Calculations on Ca₂MnNiO₆ (space group P4/mmm) with SevenNet-l3i5 (machine-learned potential) yield a volume of 11.0 Å³ per atom.
Calculations on LiPdZn₂ (space group Fm3̄m) (under 5 GPa) with SCAN yield a density of states within about 0.2 eV of the Fermi level of 0.284 states/eV per atom and a mean Fermi velocity of 11.28 10⁵ m/s.
With PBE+D3(BJ), we obtain for rhombohedral molybdenum(IV) sulfide (-3% biaxial strain parallel to (0001), zero out-of-plane strain) (remark: without LO-TO splitting) a top optical phonon of 476 cm⁻¹. In the lab, unstrained MoS2 (P63/mmc) shows a highest zone-centre phonon of 470 cm⁻¹ (300 K, infrared reflectivity).
With DFT (LDA), we obtain for Al₂S₂Se (space group P3̄m1) (remark: without LO-TO splitting) a top optical phonon of 520 cm⁻¹.
Calculations on CuAl (space group Pm3̄m) (in the NiAl lattice) with DFT-r2SCAN yield a calculated band gap of 0.00 eV. Experiment gives unstrained CuAl (body-centered orthorhombic) a band gap of 0 eV (metallic, no gap).
With DFT-PBE, we obtain for ordered Ge₁.₅Si₁.₅N₄ (space group R3) a mean electron mass of 0.34 electron masses.
Calculations on Y₂PTe₂S (space group P3̄m1) (under 8 GPa) with DFT-PBE yield a density of states within about 0.2 eV of the Fermi level of 0.735 states/eV per atom.
Calculations on hexagonal zinc telluride (space group P6₃mc) with DFT-PBE yield a lowest optical phonon at the zone centre (negative if imaginary) of 43.15 cm⁻¹.